Calculated properties

Heusler ScAg2In / CHGNet 0.3.0 (machine-learned potential) (remark: without LO-TO splitting) / top optical phonon: 143 cm-1
gray tin (tin) / PBEsol (remark: without LO-TO splitting) / top optical phonon: 185 cm-1; vs lab value: Sn (diamond cubic (alpha-Sn), Fd-3m): highest zone-centre phonon 198 cm⁻¹ (film, 300 K, Raman spectroscopy)
2H-SiC in P63mc, +1.2% biaxial strain in the (10-10) plane / GFN1-xTB (tight binding) (remark: without LO-TO splitting) / top optical phonon: 685 cm-1; vs lab value: unstrained SiC (3-layer polytype, F-43m): highest zone-centre phonon 795 cm⁻¹ (Raman)
ordered Ge0.25Si0.75 in P3m1, +2% biaxial strain in the (10-10) plane / r²SCAN (remark: without LO-TO splitting) / top optical phonon: 488 cm-1; vs lab value: Ge0.25Si0.75 (diamond-type random alloy, Fd-3m): highest zone-centre phonon 502 cm⁻¹ (film, 300 K, Raman scattering)
wurtzite InN in P63mc, -2.25% biaxial strain in the (10-10) plane / PET-MAD-S 1.6+D3(BJ) (machine-learned potential) (remark: without LO-TO splitting) / top optical phonon: 593 cm-1; vs lab value: InN (F-43m): highest zone-centre phonon 457 cm⁻¹ (film, Raman scattering)
cubic silver oxide in Pn-3m / PBE (remark: without LO-TO splitting) / top optical phonon: 514 cm-1; vs lab value: highest zone-centre phonon 540 cm⁻¹ (powder, 300 K, far-infrared absorption)
Zn5SSe3Te in Imm2, -0.8% biaxial strain in the (001) plane / PBE (remark: without LO-TO splitting) / top optical phonon: 281 cm-1
In2GaAlSe6 in R3 / MACE-MPA-0 (machine-learned potential) (remark: without LO-TO splitting) / top optical phonon: 241 cm-1